Simulation summary

[DFT-HSE06] Br6Cs2IrLi in No. 164: calculated smallest direct gap = 3.125 eV
[DD-RSH-CAM] AlGaN2 in No. 156: calculated smallest direct gap = 4.807 eV
[DFT-r2SCAN] Ag2CaO4 in No. 88: calculated smallest direct gap = 1.427 eV
[DFT-HSE06] Ge2O8SiSn in No. 12: calculated smallest direct gap = 4.035 eV, hole conductivity effective mass (directional harmonic mean) = 1.351 m₀
[ωB97X] S2Sb2Se in No. 166: calculated smallest direct gap = 5.532 eV [experimental value: S2Sb2Se (alloy, Pnma): band gap 1.42 eV (film, optical transmission)]
[mBEEF] Cd2Cs2Po2S in No. 12, +3% uniaxial strain parallel to [001]: calculated smallest direct gap = 1.350 eV
[DFT-HSE06] Cu2HfS2Te2Zn in No. 42, at 4 GPa: calculated smallest direct gap = 1.456 eV
[DFT-HSE06] Hg7MgSSe7 in No. 156, using the MgCd7SSe7 cell parameters: calculated smallest direct gap = 0.163 eV